Calculated properties

a Pourbaix diagram (r²SCAN+U, with tabulated energies of ions and oxides) run on Sr6Ni2O9 (I4/m), pH: 7 finished: Gibbs free energy relative to the stable Pourbaix phases at 1.23 V and pH 7 = 0.74 eV per atom, dissolved plus gaseous atom fraction on an O- and H-free basis (pH = 7, E = 1.23 V) = 100 %, V(O-containing solid products)/V(parent) at pH 7, E = 1.23 V = 0.0
DFT (r2SCAN) run on TiSiO4 (F-43m) finished: volume = 20.5 Å^3/atom
DFT (r2SCAN) run on BeV2O6 (C2) finished: net spin moment = 0.00 Bohr magnetons per atom
r²SCAN+U run on NiMnUO6 (P312) finished: density = 7.59 g/cm³
PBEsol+DMFT at 600 K with a fixed double counting run on TiNiAs (P-62m), double counting: fixed, kelvin: 600 finished: magnetic-ion contribution to the states at the poorer edge of the DMFT gap (0 if there is no gap or a wide band sets it) = 0.0 %
DFT (r2SCAN) run on UAu2Bi7 (P-3m1) finished: ΔEf = -0.11 eV per atom
DFT (PBE) run on TiNb3 (P4/mmm), no spin finished: ΔEf = 0.04 eV per atom
DFT (r2SCAN) run on ZrB2 (Pm-3m) finished: net spin moment = 0.00 Bohr magnetons per atom
r²SCAN+rVV10 run on Cu3BrCl2 (I4/mmm) finished: volume = 17.1 Å^3/atom
DFT (r2SCAN) run on BaYCuFeO5 (P4/nmm) finished: volume = 12.7 Å^3/atom
PBE+U run on LiCrVO4F (P-1), element: Li finished: mean binding energy of lithium in the compound = 4.40 eV per atom, mean deinsertion voltage from the starting composition to the Li-free host = 4.40 V, (V_filled − V_empty)/V_empty for Li insertion = -0.7 %
DFT (r2SCAN) run on K2VAsO5 (Pm) finished: density = 3.09 g/cm³, decomposition energy (negative if stable) = 19 meV atom⁻¹, E_coh = 4.75 eV per atom
DFT (r2SCAN) run on CrNiP (Pnma) finished: net spin moment = 1.00 Bohr magnetons per atom; vs observed: net moment = 0.272 μB/atom (with 9.7% by weight of a second CrNiP phase, at 4.2 K, from an Arrott plot of magnetisation, on a polycrystal)
DFT (r2SCAN) run on Ca3ScPd12Ge2 (P21/m) finished: density = 8.35 g/cm³, decomposition energy (negative if stable) = 18 meV atom⁻¹, E_coh = 4.46 eV per atom, electronic density of states at the Fermi level N(EF) = 0.25 per eV per atom
hybrid DFT (HSE06) run on anduoite (RuAs2) finished: computed minimum direct band gap = 1.55 eV
DFT (r2SCAN) run on ZrMoCo4Ga2 (P4/mmm) finished: volume = 13.2 Å^3/atom
the learned potential PET-MAD, at its own relaxed structure and not DFT's run on Ag2AuSI (P21) finished: volume from machine-learning force field relaxation without DFT refinement = 26.32 Å^3/atom, formation energy of the structure optimised solely with a machine-learnt potential = -0.187 eV per atom, energy above the convex hull after relaxation with a machine-learned potential alone = 2 meV atom⁻¹
r²SCAN+rVV10 run on InGa3BiSb3 (R3m) finished: net spin moment = 0.00 Bohr magnetons per atom
r²SCAN+rVV10 run on KTlI2 (Amm2) finished: net spin moment = 0.00 Bohr magnetons per atom
DFT (r2SCAN) run on ordered Mg0.5Cd0.5 (R-3m) finished: ΔEf = -0.05 eV per atom; vs observed: CdMg (Pmma): formation enthalpy = -16.7 kJ/mol (298 K)
DFT (PBE) run on Sc3Hf (P63/mmc) finished: ΔEf = 0.03 eV per atom
r²SCAN+rVV10 run on TiTcI2Cl6 (Cmmm) finished: ΔEf = -1.16 eV per atom
r²SCAN+rVV10 run on HgAs2 (I4122) finished: volume = 25.3 Å^3/atom
DFT (r2SCAN) run on CrVO3 (R-3) finished: density = 5.11 g/cm³, decomposition energy (negative if stable) = 1 meV atom⁻¹, E_coh = 5.88 eV per atom
DFT (r2SCAN) run on CsAsTeO6 (P6322) finished: density = 4.76 g/cm³, decomposition energy (negative if stable) = -40 meV atom⁻¹, E_coh = 3.94 eV per atom
r²SCAN+U+rVV10 run on AgWF8 (P63mc) finished: net spin moment = 0.00 Bohr magnetons per atom
r²SCAN+rVV10 run on ordered Cs0.5Rb0.5PbF3 (Pmc21) finished: computed minimum direct band gap = 3.93 eV
DFT (PBE) run on NbFe3B2 (P6/mmm) finished: ΔEf = -0.34 eV per atom
r²SCAN+U run on Tl7Fe2F11 (Amm2) finished: max. atomic moment = 3.44 μB, saturation magnetisation μ_0M_s = 0.00 T
r²SCAN+U run on LiFeRuO4 (Imma) finished: energy gain of the FM state over the most stable alternative spin configuration = 16 meV per magnetic atom
DFT (r2SCAN) run on CoS (Cccm) finished: ΔEf = -0.23 eV per atom; vs observed: CoS (P63/mmc): formation enthalpy = -86.1 kJ/mol, or -0.446 eV/atom (298 K)
hybrid DFT (HSE06) run on SiAsH (R-3) finished: computed minimum direct band gap = 3.09 eV